First-principles data

columbite-(Mn) (Nb2MnO6) / HSE06+D3 (remark: D3 may have made this false) / spin moment of Mn: 4.21 μB
CdEr2S4 spinel, at the r2SCAN geometry / r2SCANh (remark: 4f levels left out) / calculated least direct gap: 2.16 eV [observed: optical gap 1.8 eV (spinel, approximate, optical absorption)]
rock-salt TmAs / PBE+D3 / volume: 22.8 Å³ per atom [observed: volume 23.28 Å³/atom (diffraction)]
2H-SnS2 / DFT (r2SCAN) / energy of formation: -0.49 eV per atom [observed: formation enthalpy -154 kJ/mol (298 K)]
bromellite (BeO) / revPBE+D3 / static permittivity: 7.0 [observed: static permittivity 6.7 (ceramic)]
L21 MnCo2Si / optB86b-vdW / energy of formation: -0.43 eV per atom [observed: formation enthalpy -169 kJ/mol, or -0.439 eV per atom (at 298 K, by direct synthesis calorimetry)]
CsCl-type AlRu / SCAN / net moment: 0.00 μB per atom
CuH [P63mc] / MS2 / energy of formation: 0.18 eV per atom [observed: formation enthalpy 5.1 kcal/mol (298 K)]
pyrite-type NiSe2 [Pa-3] / r2SCAN+D4 / volume: 18.0 Å³ per atom [observed: volume 17.65 Å³/atom (diffraction)]
rock-salt ZrC [No. 225] / HSEsol / bulk modulus: 247 GPa [observed: bulk modulus 220 GPa (single crystal, 298 K)]
rock-salt SnTe [Fm-3m] / MS2 / volume: 31.9 Å³ per atom [observed: volume 31.11 Å³/atom (diffraction)]
hcp Sc / optB88-vdW / spin moment of Sc: 0.00 μB
P-phase NbNaO3 [No. 57], at the r2SCAN geometry / GLLB-SC / calculated least direct gap: 4.78 eV [observed: smallest direct gap 4.45 eV (295 K, spectroscopic ellipsometry)]
tetragonal TlInTe2 [I4/mcm], on the r2SCAN+rVV10 structure / LC-ωPBE / calculated band gap: 4.88 eV [observed: band gap 0.86 eV (indirect)]
CrVO4-type VInO4 / hybrid DFT (HSE06) / lattice constant a: 5.719 Å / lattice constant b: 8.581 Å / lattice constant c: 6.660 Å [observed: a = 5.758, b = 8.53, c = 6.587 Å (powder X-ray diffraction, on the paper's own axes)]
Mn5Si3-type Ti5Si3 / BEEF-vdW / isotropic shear modulus: 96.4 GPa / isotropic Young's modulus: 236 GPa / isotropic Poisson's ratio: 0.224 / elastic constant C11: 287 GPa / elastic constant C12: 112 GPa / elastic constant C13: 54.0 GPa [observed: shear modulus 96 GPa (single crystal, Hill average of elastic constants measured by resonance), Young's modulus 234 GPa (single crystal, Hill average of elastic constants measured by resonance), Poisson's ratio 0.22 (hexagonal D88 (Mn5Si3 type), single crystal, derived from measured single-crystal elastic constants), C11 285 GPa (hexagonal Ti5Si3, 298 K), C12 106 GPa (single crystal, rectangular parallelepiped resonance), C13 53 GPa]